DFT results

compound & space group & experiment & theory & volume [Å³ per atom] \\
\hline
BaGa2Ge2O8 & P21/c & volume 15.61 Å³/atom (diffraction) & r2SCAN+D4 & 15.6 \\
O'3-NaNiO2 & C2/m & volume 9.98 Å³/atom (diffraction) & r2SCAN+rVV10 & 9.7 \\
AlB2-type manganese diboride & - & volume 7.93 Å³/atom (diffraction) & r2SCAN0 & 8.5 \\
strontium gallate & P21/c & volume 14.42 Å³/atom (diffraction) & DFT-LDA & 13.7 \\
chalcopyrite copper aluminium disulphide & - & volume 18.38 Å³/atom (diffraction) & PBE+D3 & 18.1 \\
Cr2AlC MAX phase & P63/mmc & - & r2SCAN+D4 & 11.2 \\
Tl2Cu2SnS4 & Ibam & volume 22.58 Å³/atom (175 K, diffraction) & OFR2 & 22.2 \\
Os2Si3 & Pbcn & volume 13.74 Å³/atom (diffraction) & PET-OMat (a learned potential that was trained on PBE), at its own relaxed structure and not DFT's & 14.3 \\
α-chromium sesquioxide & - & volume 9.64 Å³/atom (diffraction) & PBE+D3 & 9.6 \\
Cs2AgVS4 & Fddd & volume 30.87 Å³/atom (diffraction) & RPBE & 36.1 \\
chalcopyrite cadmium germanium diarsenide & - & - & r2SCAN+rVV10, at 300 K with vibrations & 25.1 \\
LuNi2B2C & I4/mmm & - & r2SCAN meta-GGA & 10.4 \\
smithsonite (zinc(II) carbonate) & R-3c & volume 9.39 Å³/atom (diffraction) & r2SCANh & 9.3 \\
La2Zr2O7 & Fd-3m & volume 14.26 Å³/atom (diffraction) & BEEF-vdW & 14.7 \\
A15 triniobium germanide & - & volume 17.25 Å³/atom (diffraction) & r2SCAN0 & 16.8 \\
Sc5Ga3 & P63/mcm & - & HSEsol & 20.6 \\
iridarsenite (iridium diarsenide) & - & volume 17.34 Å³/atom (diffraction) & LAK & 18.2 \\
calcium aluminum silicon nitride & Cc & - & r2SCAN-L & 11.7 \\
BST 50/50 & Fm-3m & - & vdW-DF-cx & 12.2 \\
alpha-anhydrous cadmium sulfate & Pmn21 & volume 12.12 Å³/atom (diffraction) & MACE-MPA-0 (a learned potential that was trained on PBE), at its own relaxed structure and not DFT's & 12.8 \\
bixbyite-type dithallium trioxide & - & volume 14.65 Å³/atom (diffraction) & GGA-PBE & 15.6 \\
aragonite-type strontium carbonate & - & volume 12.95 Å³/atom (diffraction) & vdW-DF-cx & 12.8 \\
chernovite (yttrium orthoarsenate) & - & volume 12.40 Å³/atom (diffraction) & HSE06 hybrid DFT & 13.0 \\
yttrium tetraboride & P4/mbm & volume 10.16 Å³/atom (diffraction) & revPBE+D3 & 9.8 \\